orthorhombic TiTa2C3 in Immm
functional: PET-OMAD-S (machine-learned potential)
remark: without LO-TO splitting
highest zone-center phonon frequency: 682 cm-1

tetragonal TaHfC2 in P4/mmm
functional: MACE-MPA-0 (machine-learned potential)
remark: without LO-TO splitting
highest zone-center phonon frequency: 638 cm-1

Li2O in Fm-3m, +2.25% shear strain between [001] and [110]
functional: rigid-ion Morse (force field)
remark: without LO-TO splitting
highest zone-center phonon frequency: 578 cm-1
expt.: unstrained Li2O (antifluorite, Fm-3m): highest zone-centre phonon 520 cm⁻¹ (powder, Raman spectroscopy)

tetragonal Co2CaGe2 in I4/mmm
functional: PET-OMAD-S (machine-learned potential)
remark: without LO-TO splitting
highest zone-center phonon frequency: 305 cm-1

AlB2-type scandium diboride in P6/mmm, pressurized to 6 GPa
functional: r2SCAN
remark: without LO-TO splitting
highest zone-center phonon frequency: 788 cm-1

trigonal ZnHg2S3 in P3m1
functional: Stillinger-Weber (force field)
remark: without LO-TO splitting
highest zone-center phonon frequency: 446 cm-1

rhombohedral B2PSb in R3m, biaxially strained by +1% in the (0001) plane
functional: rev-vdW-DF2
remark: without LO-TO splitting
highest zone-center phonon frequency: 739 cm-1

Li2PtSb in F-43m
functional: PBEsol
remark: without LO-TO splitting
highest zone-center phonon frequency: 372 cm-1

tetragonal Zn2CaO3 in I4/mmm
functional: rigid-ion Morse (force field)
remark: without LO-TO splitting
highest zone-center phonon frequency: 681 cm-1

Na2Te in Fm-3m, -1.6% biaxial strain in the (001) plane
functional: PBEsol
remark: without LO-TO splitting
highest zone-center phonon frequency: 158 cm-1

rock salt zinc oxide
functional: PBEsol
remark: without LO-TO splitting
highest zone-center phonon frequency: 237 cm-1
expt.: ZnO (P63mc): highest zone-centre phonon 551.7 cm⁻¹ (single crystal, 10 K, inelastic neutron scattering)

chalcopyrite lithium gallium selenide
functional: PET-OMAD-S (machine-learned potential)
remark: without LO-TO splitting
highest zone-center phonon frequency: 352 cm-1

zinc blende aluminum arsenide in F-43m
functional: PBE+D3
remark: without LO-TO splitting
highest zone-center phonon frequency: 351 cm-1
expt.: highest zone-centre phonon 363 cm⁻¹ (zinc blende, Raman)

marcasite iron disulfide, under uniaxial strain of -1.5% in the [001] direction
functional: PBEsol
remark: without LO-TO splitting
highest zone-center phonon frequency: 483 cm-1
expt.: unstrained FeS2 (Pnnm): highest zone-centre phonon 455 cm⁻¹ (Raman scattering)

rock salt scandium monosulfide, pressurized to 2 GPa
functional: LDA
remark: without LO-TO splitting
highest zone-center phonon frequency: 352 cm-1

tetragonal Al4Sr in I4/mmm
functional: MACE-MPA-0 (machine-learned potential)
remark: without LO-TO splitting
highest zone-center phonon frequency: 331 cm-1

tetragonal AuHf2 in I4/mmm
functional: PBEsol
remark: without LO-TO splitting
highest zone-center phonon frequency: 168 cm-1

RuIr in P-6m2
functional: PET-OMAD-S (machine-learned potential)
remark: without LO-TO splitting
highest zone-center phonon frequency: 237 cm-1

D022 TiAl3 in I4/mmm
functional: SevenNet-l3i5 (machine-learned potential)
remark: without LO-TO splitting
highest zone-center phonon frequency: 322 cm-1

Zr2HfCN2 in I4/mmm
functional: r2SCAN
remark: without LO-TO splitting
highest zone-center phonon frequency: 558 cm-1

1T-palladium ditelluride, biaxially strained by +2.4% in the (0001) plane
functional: PBE
remark: without LO-TO splitting
highest zone-center phonon frequency: 167 cm-1

tetragonal B2AsN in P-4m2
functional: PBEsol
remark: without LO-TO splitting
highest zone-center phonon frequency: 838 cm-1

cubic GaPt2Ta in Fm-3m
functional: LDA
remark: without LO-TO splitting
highest zone-center phonon frequency: 149 cm-1

rock salt scandium antimonide in Fm-3m
functional: PBE
remark: without LO-TO splitting
highest zone-center phonon frequency: 208 cm-1

hexagonal CuBr (copper(I) bromide) in P63mc
functional: PBEsol
remark: without LO-TO splitting
highest zone-center phonon frequency: 183 cm-1
expt.: CuBr (F-43m): highest zone-centre phonon 138 cm⁻¹ (single crystal, 80 K, Raman)

hexagonal MoSb in P-6m2
functional: PET-OMAD-S (machine-learned potential)
remark: without LO-TO splitting
highest zone-center phonon frequency: 259 cm-1

AlB2-type niobium diboride
functional: CHGNet 0.3.0 (machine-learned potential)
remark: without LO-TO splitting
highest zone-center phonon frequency: 497 cm-1

Nowotny–Juza CdLiN
functional: LDA
remark: without LO-TO splitting
highest zone-center phonon frequency: 346 cm-1

hexagonal LiYGe in P63mc
functional: PET-OMat-S (machine-learned potential)
remark: without LO-TO splitting
highest zone-center phonon frequency: 449 cm-1

hexagonal Ga2Y in P6/mmm, under biaxial strain of +3.6% in the (0001) plane, other dimensions fixed
functional: PET-OMAD-S (machine-learned potential)
remark: without LO-TO splitting
highest zone-center phonon frequency: 234 cm-1

orthorhombic AgMo3 in Cmmm
functional: PBEsol
remark: without LO-TO splitting
highest zone-center phonon frequency: 254 cm-1

zinc-blende ZnS in F-43m
functional: PBE
remark: without LO-TO splitting
highest zone-center phonon frequency: 264 cm-1
expt.: highest zone-centre phonon 276.9 cm⁻¹ (inelastic neutron scattering at room temperature)